First-principles data

With r2SCAN0, we obtain for tetragonal titanium tin oxide TiSn2O4 [P42/mbc, tetragonal] a calculated energy band gap of 2.86 eV. In experiments on it, the optical gap is 1.5 eV (roughly, the onset of the photovoltage, at an unstated temperature, by surface photovoltage spectroscopy, on a powder).
With r2SCAN+rVV10 with independent particles and HSE06's gap, where absorption reaches 1 per μm, we obtain for monoclinic copper manganese indium selenide CuMnInSe3 [Cm, monoclinic] a photon energy at α = 1 × 10⁴ cm⁻¹ of 1.45 eV.